We ran HSE06@PBE on Cs2LiInCl6 in P4/mmm (+3.6% uniaxial strain along [110], other dimensions held) and found that its theoretical smallest direct gap is 2.473 eV.
When orthorhombic tantalum(V) oxide in Pmmn is calculated with PBE0@PBE, the theoretical smallest direct gap is 5.247 eV. Experiment gives Ta2O5 (Amm2) a band gap of 4.0 eV (powder, diffuse reflectance).